Computed values

revTPSS gives MoTaCSi [R3m] (remark: doubtful: it includes the strain energy of another functional's geometry) a heat of formation of -0.30 eV per atom. PET-OMAD-S (machine-learned potential) gives ordered CdTe$_{0.75}$Se$_{0.25}$ [P-43m] a heat of formation of -0.42 eV per atom. LDA gives B-Ta$_{2}$O$_{5}$ [C2/c] a heat of formation of -3.30 eV per atom. When Ta2O5 (β, orthorhombic) is measured, the formation enthalpy is -2047.3 kJ/mol. PET-OMat-S (machine-learned potential) gives ordered Si$_{0.5}$Ge$_{0.25}$Sn$_{0.25}$ [P3m1] a heat of formation of 0.14 eV per atom. r2SCAN gives wurtzite GaSb (started as wurtzite) a heat of formation of -0.22 eV per atom. In experiments on GaSb (F-43m), the formation enthalpy is -41.9 kJ/mol. PBE+U predicts that Ca$_{2}$CrPO$_{6}$ [Cmc2$_{1}$] has a heat of formation of -2.96 eV per atom. LDA gives BiSbSe$_{2}$Te [R3m] a heat of formation of -0.23 eV per atom. PET-OMAD-S (machine-learned potential) predicts that ordered Ga$_{0.5}$In$_{0.5}$As$_{0.5}$Sb$_{0.5}$ [C2/m] has a heat of formation of 0.02 eV per atom.